First-principles data

ZnSbCl7 in C2/c; r2SCAN+rVV10; ρ: 3.08 g/cm³; decomposition energy (negative if stable): 15 meV/atom; cohesion energy: 2.58 eV atom⁻¹
Hg3BeS4 in P1; r2SCAN+rVV10; net spin moment: 0.00 μB per atom
TiVO4 in C2221; r2SCAN+U; heat of formation: -2.85 eV atom⁻¹
Y2ZnS4 in Pnma; r2SCAN meta-GGA; G-modulus: 29 GPa; E-modulus: 78 GPa
Yb8CoBi3N3 in P4/mmm; r2SCAN+rVV10; G-modulus: 47.8 GPa; E-modulus: 117 GPa
Li2Fe3O5 in Pnna, transition: Néel; r2SCAN+U fit to orders, Monte Carlo; T_N (fit to magnetic configurations): 552 K
Ti4MoNi3 in P4/mmm, (110) surface, NM calculation; r2SCAN meta-GGA; E_surf: 2.11 J/m^2
CaCdVO3Te in P1; r2SCAN meta-GGA; volume: 20.6 A^3/atom
LiNiO2 in C2/m; r2SCAN+U; bulk modulus B: 157 GPa
CuNiGaS3 in C2221; r2SCAN meta-GGA; ρ: 4.41 g/cm³; decomposition energy (negative if stable): 27 meV/atom; cohesion energy: 3.98 eV atom⁻¹
FePd2Ge3 in Pnma; r2SCAN meta-GGA; net spin moment: 0.00 μB per atom
La6Co5GeC5 in Pmmm; r2SCAN meta-GGA; bulk modulus B: 101 GPa
Sc2RhO5 in C2/m; r2SCAN meta-GGA (remark: the magnetic order is undecided); maximum local magnetic moment: 0.51 μ_B; J_s: 0.11 T; absolute spin polarisation at the Fermi level: 100 %; energy advantage of parallel spin alignment over the best alternative arrangement: 1 meV per magnetic atom
SrCd2O3 in C2/m; r2SCAN meta-GGA; heat of formation: -1.82 eV atom⁻¹
AgAu(OH)2 in Pca21; r2SCAN+rVV10; heat of formation: -0.54 eV atom⁻¹
B4C in Cm; r2SCAN meta-GGA; G-modulus: 212 GPa; E-modulus: 494 GPa; vs lab value: B4C (R-3m): shear modulus = 200 GPa (ceramic, average over several tests, plate impact tests); B4C (rhombohedral, R-3m): Young's modulus = 450 GPa (293 K)
Li3CaMnN3 in R-3; HSE06 hybrid DFT; theoretical minimum direct energy gap: 2.77 eV; vs lab value: band gap = 1.19 eV (powder, diffuse reflectance)
SrPbHf2O6 in Pmn21; r2SCAN meta-GGA; bulk modulus B: 153 GPa
Ti3N in P42/mnm; r2SCAN meta-GGA; decomposition energy (negative if stable): 0 meV/atom; DOS at E_F: 0.22 per eV per atom
CrAgGe2 in Cmmm; r2SCAN meta-GGA; theoretical band gap: 0.00 eV
CrAs in P4/nmm; r2SCAN meta-GGA (remark: the magnetic order is undecided); net spin moment: 0.00 μB per atom; vs lab value: CrAs (zincblende, F-43m): saturation moment per atom = 1.5 μB (film, 300 K, epitaxial on GaAs(001), field in plane, SQUID magnetometry)
TiNi2Si2Bi in Pmn21; r2SCAN meta-GGA; ρ: 7.27 g/cm³; decomposition energy (negative if stable): 98 meV/atom; cohesion energy: 4.77 eV atom⁻¹; DOS at E_F: 0.36 per eV per atom
NaCuSn2F10·2H2O in P1; r2SCAN meta-GGA; net spin moment: 0.00 μB per atom
Be6AsP3 in I41md; r2SCAN meta-GGA; theoretical minimum direct energy gap: 1.01 eV
MnFe3 in Fm-3m; r2SCAN meta-GGA; maximum local magnetic moment: 3.46 μ_B; J_s: 2.72 T; absolute spin polarisation at the Fermi level: 69 %; energy advantage of parallel spin alignment over the best alternative arrangement: 65 meV per magnetic atom
KMn4As3 in P4/mmm; r2SCAN+rVV10; maximum local magnetic moment: 4.37 μ_B; J_s: 1.21 T
Ba4Mo2TcO12 in R-3m; r2SCAN+U; heat of formation: -2.62 eV atom⁻¹
Ti4FeCo in F-43m; r2SCAN meta-GGA; net spin moment: 0.04 μB per atom
TiWS4 in P1; r2SCAN+rVV10; net spin moment: 0.00 μB per atom
LiYZn2S4 in P-3m1; r2SCAN+rVV10; ρ: 3.67 g/cm³; decomposition energy (negative if stable): 74 meV/atom; cohesion energy: 4.19 eV atom⁻¹
SbC2N2F5 in Cmcm; diffusion Monte Carlo on cohesion (with LDA's fixed nodes); cohesive energy E_coh from diffusion quantum Monte Carlo: 4.39 eV atom⁻¹
ZrCo5 in F-43m; DFT (PBEsol); bulk modulus B: 213 GPa